Simulation summary

compound	symmetry	case	theory	remark	result	observed
silicon carbide	P6<sub>3</sub>mc, #186	(0001) in-plane biaxial strain of -0.8%	GFN1-xTB (tight binding)	-	volume per atom 11.1 Å^3/atom	unstrained SiC (R3m): volume 10.35 Å³/atom (diffraction)
fcc copper	-	-	DFT-r2SCAN	-	volume per atom 11.5 Å^3/atom	volume 11.50 Å³/atom (diffraction)
YVN<sub>2</sub>Br<sub>2</sub>	R3m, #160	-	r2SCAN+rVV10	-	calculated E<sub>g</sub>^dir 1.385 eV	-
Pt<sub>4</sub>Zn<sub>3</sub>Ge<sub>3</sub>	P2/m, #10	-	DFT-PBE	-	DOS near E<sub>F</sub> (about ±0.2 eV) 0.276 states/eV per atom	-
RbMnW<sub>2</sub>O<sub>8</sub>	C2/c, #15	-	PBE+U	-	calculated gap between occupied and unoccupied bands at the sampled k-points (may overestimate the band gap, reported as 0 below 0.1 eV) 1.62 eV	-
AuInSn	Amm2, #38	-	DFT-r2SCAN	-	longest Au bond length in the first coordination shell 2.904 Å	-
PtNiSi	P3m1, #156	-	DFT-PBE	-	volume per atom 13.8 Å^3/atom	-
MgZn<sub>2</sub>HgSe<sub>4</sub>	Pmm2, #25	(001) in-plane biaxial strain of +1%	PBE+D3(BJ)	without LO-TO splitting	highest phonon wavenumber at q = 0 (without LO–TO splitting) 323 cm^-1	-
chalcopyrite-type zinc tin antimonide	-	(001) in-plane biaxial strain of +2.4%	DFT-r2SCAN	-	total energy per atom referenced to zero strain 7.761 meV per atom; mean in-plane stress (negative in compression) 1.593 GPa	-
GeCSi<sub>10</sub>	Cm, #8	+2.25% shear, axes [010] and [001]	DFT-r2SCAN	-	lowest optical-branch frequency at the BZ center (negative for an imaginary mode) 111.4 cm^-1	-
Zr<sub>3</sub>Co<sub>3</sub>C<sub>5</sub>	P6<sub>3</sub>/mmc, #194	-	DFT-PBE	-	volume per atom 11.2 Å^3/atom	-
Mg<sub>5</sub>S<sub>4</sub>Te	I-4m2, #119	-	DFT-PBEsol	-	calculated E<sub>g</sub>^dir 1.880 eV	-
LuScAl2O6	P21/c	-	MACE-MPA-0 (machine-learned potential)	without LO-TO splitting	highest phonon wavenumber at q = 0 (without LO–TO splitting) 798 cm^-1	-
Mo<sub>7</sub>Ag	C2/m, #12	+2% (001) biaxial strain, out-of-plane dimension fixed	PET-OMat-S (machine-learned potential)	-	total energy per atom referenced to zero strain 19.20 meV per atom; mean in-plane stress (negative in compression) 9.206 GPa	-
CuBi2S4	-	sheet	WC	-	work function 5.71 eV	-
NbCoSn half-Heusler	-	(001) in-plane biaxial strain of +1.5%	DFT-PBEsol	doubtful	ε<sub>s</sub> 36.8	-
Al4PBi2Sb	P3m1	-	DFT-PBEsol	-	calculated band-gap energy 0.00 eV	-
Hf2SiN4	I-42d	+1.2% biaxial strain in the (001) plane	DFT-PBE	-	calculated E<sub>g</sub>^dir 1.766 eV	-
Ta<sub>2</sub>WMoSe<sub>8</sub>	P3m1, #156	uniaxial strain ε = -0.75% along [11-20]	DFT (LDA)	-	DOS near E<sub>F</sub> (about ±0.4 eV) 0.360 states/eV per atom	-
Pb<sub>4</sub>SnSe<sub>5</sub>	I4/mmm, #139	(001) in-plane biaxial strain of +1%	DFT-PBE	-	calculated E<sub>g</sub>^dir 0.200 eV	-
RbTlMnO<sub>4</sub>	P1, #1	-	PBE+U	-	lattice parameter along the a axis 6.039 Å; length of lattice vector b 6.069 Å; cell parameter along the c axis 9.286 Å	-
Pt<sub>3</sub>S<sub>4</sub>Se<sub>2</sub>	P-3m1, #164	(0001) in-plane biaxial strain of +3%	rVV10	-	out-of-plane strain ε<sub>⊥</sub> for the (0001) orientation -4.952 %	-
RhPt	P4/mmm, #123	(110) in-plane biaxial strain of +1.6%	DFT-PBEsol	-	volume per atom 14.4 Å^3/atom	-
Y2STe2	P-6m2	-	DFT-PBEsol	doubtful: it includes the strain energy of another functional's geometry	E<sub>form</sub> -1.47 eV atom⁻¹	-
MnP-type nickel monosilicide	Pnma, #62	-	DFT-PBEsol	-	lattice parameter along the a axis 5.115 Å; length of lattice vector b 3.354 Å; cell parameter along the c axis 5.506 Å; ρ 6.102 g/cm^3; average nearest-neighbor distance 2.264 Å	a = 5.186, b = 3.331, c = 5.625 Å (powder X-ray diffraction, on the paper's own axes), density 5.86 g/cm³ (B31 (MnP type))
Pr<sub>2</sub>CoZrO<sub>6</sub>	Fm-3m, #225	-	MACE-MPA-0 (machine-learned potential)	without LO-TO splitting	highest phonon wavenumber at q = 0 (without LO–TO splitting) 661 cm^-1	-
Zr2NO	R-3m	at 10 GPa	DFT-PBEsol	-	volume per atom 11.4 Å^3/atom	-
IrCo3	P-6m2	-	DFT-PBEsol	-	magnetic moment per atom 0.00 μ_B/atom	-
Ca2Mg2HfScGe4	Amm2	+0.8% biaxial strain in the (001) plane	DFT-PBEsol	-	longest Ge bond length in the first coordination shell 3.048 Å; out-of-plane strain ε<sub>⊥</sub> for the (001) orientation -0.359 %	-
VPb<sub>2</sub>	P6<sub>2</sub>22, #180	-	revTPSS	-	magnetic moment per atom 0.47 μ_B/atom	-
Ba<sub>2</sub>Cu<sub>2</sub>PSb	P-6m2, #187	(0001) in-plane biaxial strain of +3%	PET-OMAD-S (machine-learned potential)	-	volume per atom 26.3 Å^3/atom	-
Co<sub>3</sub>NiSi<sub>8</sub>	Cmmm, #65	-	PET-OMat-S (machine-learned potential)	-	volume per atom 12.9 Å^3/atom	-